YZn$_2$ (space group Imma) was studied in r2SCAN meta-GGA, where its ΔH$_f$ equals -0.5 eV per atom. Experimentally, it has a formation enthalpy of -143.8 kJ/mol (powder, 298 K, zinc vapour pressure by dew point). Zn2GeSiSb3As (space group P1) was studied in DFT-LDA, where its ΔH$_f$ equals 0.1 eV per atom. NbRuRhAl (space group I-4m2) was studied in RPA@r2SCAN, where its ΔH$_f$ equals -0.7 eV per atom. CuHg$_2$GaSe$_3$S (space group Cm) was studied in DFT-LDA, where its ΔH$_f$ equals -0.4 eV per atom.